Simulation summary

| formula | space group | functional | result | measured |
|---|---|---|---|---|
| orthorhombic Bi<sub>2</sub>ZnMg<sub>2</sub> | Ibam | r2SCAN+rVV10 | unscreened intraband plasma energy 2.28 eV; unscreened plasma energy (minimum over polarisation directions) 1.97 eV; lowest plasmon excitation energy 12.74 eV; opaque-surface solar absorptance α<sub>sol</sub> 49 %; fraction of daylight transmitted by a 10-nm-thick film 14 %; spectral width of the hyperbolic regime 0.00 eV | - |
| Li2CdUCl8 | P2/m | r2SCAN+U | net magnetization 0.078 T | - |
| KNa2BO3 | Pmmn | r²SCAN | V/N 13.2 A^3/atom | volume 13.45 Å³/atom (diffraction) |
| orthorhombic Sn<sub>2</sub>GaMg<sub>3</sub> | Cmmm | r²SCAN | number of electrons in occupied 4s states per Ga atom 1.6; occupied Ga 4s band center relative to the Fermi level -5.67 eV; number of electrons in occupied 4p states per Ga atom 2.6; occupied Ga 4p band center relative to the Fermi level -3.24 eV; number of electrons in occupied 5s states per Sn atom 1.7; occupied Sn 5s band center relative to the Fermi level -7.20 eV | - |